First-principles data

Task: estimate the GGA-PBE result for Li8PbO6 [R-3] (remark: doubtful).
Answer: hole effective mass m_h* harmonically averaged over directions 1.542 m₀

Task: estimate the GGA-PBEsol result for ordered In0.5Al0.5P [P3m1] (under biaxial strain of -4.5% in the (0001) plane, other dimensions fixed).
Answer: hole effective mass m_h* harmonically averaged over directions 0.317 m₀, strain energy per atom 58.21 meV per atom and mean in-plane stress σ_∥ (positive = tensile) -9.866 GPa

Task: estimate the GGA-PBEsol result for CdAlInSe4 [I-4].
Answer: hole effective mass m_h* harmonically averaged over directions 0.315 m₀, polycrystalline shear modulus in the Voigt-Reuss-Hill approximation 18.33 GPa, E_Hill 46.43 GPa, elastic constant C11 47.25 GPa, elastic constant C12 26.20 GPa and elastic constant C13 25.69 GPa

Task: estimate the PBE+D3(BJ) result for rock-salt CaS [Fm-3m] (-1.2% strain applied along the [001] axis).
Answer: hole effective mass m_h* harmonically averaged over directions 0.486 m₀, strain energy per atom 1.460 meV per atom and uniaxial normal stress (compression negative) -1.785 GPa

Q: What does GGA-PBEsol give for antifluorite Li2Te?
A: The hole effective mass m_h* harmonically averaged over directions is 0.447 m₀, the polycrystalline shear modulus in the Voigt-Reuss-Hill approximation is 18.76 GPa, the E_Hill is 45.85 GPa, the elastic constant C11 is 48.20 GPa, the elastic constant C12 is 17.10 GPa and the elastic constant C44 is 21.28 GPa.

Q: What does GGA-PBE give for B2AsSb [R3m] (at a pressure of 2 GPa)?
A: The hole effective mass m_h* harmonically averaged over directions is 0.232 m₀.

Task: estimate the r²SCAN result for B3 ZnO.
Answer: hole effective mass m_h* harmonically averaged over directions 0.503 m₀
Experimentally, ZnO (wurtzite, P63mc) has a hole mass of 0.59 m_e.

Q: What does rSCAN give for 3C-SiC [F-43m] (+2% uniaxial strain along [110], other dimensions held)?
A: The hole effective mass m_h* harmonically averaged over directions is 0.463 m₀.
In experiments on unstrained SiC (3C, F-43m), the hole mass is 0.45 m_e.

Task: estimate the WC result for zinc-blende CdTe (+1.5% equibiaxial strain in (001)).
Answer: hole effective mass m_h* harmonically averaged over directions 0.121 m₀
When unstrained CdTe (F-43m) is measured, the hole mass is 0.72 mₑ (of the heavy hole).

Task: estimate the LDA result for CuAu-type In0.5Ga0.5P.
Answer: hole effective mass m_h* harmonically averaged over directions 0.162 m₀ and alloy formation enthalpy from the F-43m parent compounds InP and GaP 24.43 meV per atom

Task: estimate the GGA-PBEsol result for ordered ZnSe0.5Te0.5 [P-4m2] (+1% strain applied along the [001] axis).
Answer: hole effective mass m_h* harmonically averaged over directions 0.184 m₀, strain energy per atom 0.223 meV per atom and uniaxial normal stress (compression negative) 0.459 GPa

Task: estimate the vdW-DF-cx result for ordered Ge0.5Si0.5C [P-4m2].
Answer: hole effective mass m_h* harmonically averaged over directions 0.407 m₀

Task: estimate the LDA result for BNO4 [I-4] (remark: doubtful).
Answer: hole effective mass m_h* harmonically averaged over directions 2.512 m₀

Task: estimate the GLLB-SC result for zinc-blende GaAs [F-43m] (-1.5% strain applied along the [001] axis).
Answer: hole effective mass m_h* harmonically averaged over directions 0.093 m₀
When unstrained GaAs (F-43m) is measured, the hole mass is 0.48 m_e.

Q: What does LDA give for MgCaK2F6 [Fm-3m] (remark: doubtful)?
A: The hole effective mass m_h* harmonically averaged over directions is 3.152 m₀.

Task: estimate the revPBE result for InAl2P2As [I-4m2].
Answer: hole effective mass m_h* harmonically averaged over directions 0.259 m₀